First-principles data

Crystal	Symmetry	Method	Result	lab value
Cs3Sb2Br9 (caesium antimony bromide)	No. 164	r2SCAN+rVV10	volume 36.6 Å³/atom	volume = 37.80 Å³/atom (diffraction)
Mg30MnFeO32	No. 47	r2SCAN+U	average atomic basin volume of magnesium from Bader analysis 4.5 Å3; average atomic basin volume of manganese from Bader analysis 9.0 Å3; average atomic basin volume of iron from Bader analysis 9.0 Å3; average atomic basin volume of oxygen from Bader analysis 14.0 Å3	-